Simulation summary

We ran r2SCAN on Li2CrTi3N6 (Pm) and found that its bulk modulus K is 141 GPa.
When Co2Pd14S7 (No. 215) is calculated with r2SCAN, the bulk modulus K is 139 GPa.
We ran r2SCAN on MnV2S3 (No. 167) and found that its bulk modulus K is 90 GPa.
We ran r2SCAN on KCO3 (No. 18) and found that its bulk modulus K is 27 GPa.
We ran r2SCAN+rVV10 on Ca(BrO3)2 (No. 147) and found that its bulk modulus K is 34 GPa.
We ran r2SCAN on WMo2N6 (No. 189) and found that its bulk modulus K is 357 GPa.
When Co2Ni6Cu2H5 (No. 164) is calculated with r2SCAN, the bulk modulus K is 199 GPa.
When Al2SiO5 (No. 55) is calculated with r2SCAN, the bulk modulus K is 179 GPa. Experiment gives Al2SiO5 (sillimanite, Pnma) a bulk modulus of 171 GPa (isothermal, K' refined as 4(3)).
When YMn2GeC (No. 63) is calculated with r2SCAN, the bulk modulus K is 98 GPa.
We ran r2SCAN on Cr5CoGa3 (No. 129) and found that its bulk modulus K is 106 GPa.
When defect chalcopyrite HgGa2Se4 is calculated with r2SCAN+rVV10, the bulk modulus K is 41 GPa. As measured, HgGa2Se4 (I-4) has a bulk modulus of 39 GPa (powder, high-pressure XRD to 13.2 GPa in methanol-ethanol).
We ran r2SCAN on Hf2O3 (No. 115) and found that its bulk modulus K is 260 GPa.
We ran r2SCAN+U on FeVO3 (No. 5) and found that its bulk modulus K is 215 GPa.
We ran r2SCAN on Th5CdAlAs3 (No. 38) and found that its bulk modulus K is 90 GPa.
We ran r2SCAN on ScRhP (No. 129) and found that its bulk modulus K is 160 GPa.
We ran PBEsol on Co6PdPt (Fm-3m) and found that its bulk modulus K is 231 GPa.